Calculated properties

crystal & space group & system & method & result & lab value \\
\hline
TaNbVN$_{3}$ & P3m1, no. 156 & [0001] axis strained uniaxially by -1.5% & PET-OMat-S (machine-learned potential) & energy difference ΔE with respect to the unstrained lattice 5.089 meV per atom; σ$_{uniaxial}$ (tensile > 0) -10.81 GPa & - \\
TaSnS2 & P63/mmc & - & DFT-PBE & unit-cell parameter a 3.336 angstrom; c 17.68 angstrom; crystallographic density D$_{x}$ 7.089 g/cc; mean NN distance 2.575 angstrom & a = 3.307, c = 17.44 Å (neutron powder diffraction), density 7.31 g/cm³ (density from cell, neutron powder diffraction) \\
ordered W$_{0.4}$Mo$_{0.6}$ & C2/m, no. 12 & [100] axis strained uniaxially by -1.5% & EAM (force field) & energy difference ΔE with respect to the unstrained lattice 4.184 meV per atom; σ$_{uniaxial}$ (tensile > 0) -5.626 GPa & - \\
ordered Cd$_{0.1}$Zn$_{0.9}$ & Amm2, no. 38 & P = 2.5 GPa & DFT (LDA) & volume 13.9 Å^3/atom & - \\
ordered W$_{0.5}$Mo$_{0.5}$ & Imma, no. 74 & - & DFT (LDA) & density of states within about 0.2 eV of the Fermi energy 0.546 states/eV per atom; Fermi velocity averaged over the Fermi surface 7.310 10⁵ m/s & - \\
HfNbN$_{2}$ & P4/mmm, no. 123 & - & DFT-PBEsol & formation enthalpy -1.60 eV per atom & - \\
Li$_{2}$TaNbS$_{6}$ & R$\bar{3}$, no. 148 & -1.5% strain along [0001], no Poisson relaxation & DFT-PBE & density of states within about 0.2 eV of the Fermi energy 0.051 states/eV per atom & - \\
2H-Si$_{0.5}$Ge$_{0.5}$ & - & - & PBE+D2 & computed band-gap energy 0.35 eV & Si0.5Ge0.5 (alloy, amorphous): optical gap 1.45 eV (film, hydrogenated a-Si,Ge:H, about 50 at.% Ge, glow discharge, Tauc plot) \\
h-BN & P63/mmc & +2.4% biaxial strain in the (0001) plane & GW (G0W0@PBE) & computed band-gap energy 4.90 eV & unstrained BN (hexagonal (α-BN), P63/mmc): band gap 6.0 eV (approximate) \\
ordered Ga$_{0.5}$Al$_{0.5}$P & P3m1, no. 156 & - & DFT-PBEsol & volume 20.6 Å^3/atom & - \\
beta-Co & - & - & DFT-r2SCAN & volume 10.8 Å^3/atom & volume 11.13 Å³/atom (diffraction) \\
Sn2Ge3Te5 & Cm & +1.6% biaxial strain in the (001) plane & DFT-PBE & maximum first-shell Ge–neighbour separation r$_{max}$ 3.424 angstrom; perpendicular strain ε$_{⊥}$ along the (001) normal -2.764 % & - \\
L12 ScAl$_{3}$ & - & +1.5% biaxial strain parallel to (001) & PET-OMat-S (machine-learned potential) & volume 17.7 Å^3/atom & - \\
MgZr$_{2}$N$_{3}$Cl & P4/mmm, no. 123 & - & DFT-r2SCAN & elastic stiffness c44 26.01 GPa; isotropic Poisson ratio (VRH) 0.303 & - \\
BaZnOS & Cmcm, no. 63 & +3.6% biaxial strain parallel to (100), zero out-of-plane strain & CHGNet 0.3.0 (machine-learned potential) & energy difference ΔE with respect to the unstrained lattice 14.25 meV per atom; half-trace of the in-plane stress tensor (compression negative) 3.044 GPa & - \\
Mo$_{2}$Pd$_{3}$ & Cmcm, no. 63 & - & PW91 & computed band-gap energy 0.00 eV & - \\